First-principles data

InAlSe3 (R3c) by MACE-MPA-0 (machine-learned potential) -> formation enthalpy -0.6 eV/atom
InAlSb2 (P3m1), +5.4% shear strain between [11-20] and [0001] by DFT (PBEsol) -> mean nearest-neighbour distance 2.705 Å, distance from aluminum to the closest atom in its first coordination shell 2.676 Å, first-shell Al bond distance (max.) 2.725 Å
trigonal In5GaN6 (P31m, trigonal), uniaxial strain ∥ [1-100]: +3%, transverse dimensions constant by PET-OMAD-S (machine-learned potential) -> E_strain 8.824 meV/atom, tension-positive uniaxial stress 6.279 GPa
rhombohedral TaZrC2 (R-3m, rhombohedral) by DFT (PBEsol) -> min. optical phonon freq. at Γ (imag. as negative) 152.8 cm-1
orthorhombic NiCuAl4 (Cmmm, orthorhombic), lattice parameters set to PtCuAl4 values by DFT (r2SCAN) -> density of states within about 0.2 eV of the Fermi energy 0.339 states/eV per atom
hexagonal TaWCo6 (P-6m2, hexagonal), -1% [0001] uniaxial strain by DFT (LDA) -> density of states within about 0.2 eV of the Fermi energy 0.937 states/eV per atom
YAlO3 (Pnma) by AM05 (remark: doubtful: it includes the strain energy of another functional's geometry) -> relative energy E_rel (reference: Pm-3m structure) -133.8 meV/atom
hexagonal BN, biaxially strained by -1% in the (0001) plane by GW (G0W0@PBE) -> calculated minimum direct band gap 5.041 eV [experiment: BN (hexagonal (layered), P63/mmc): smallest direct gap = 6.42 eV (film, 300 K, photocurrent excitation spectroscopy)]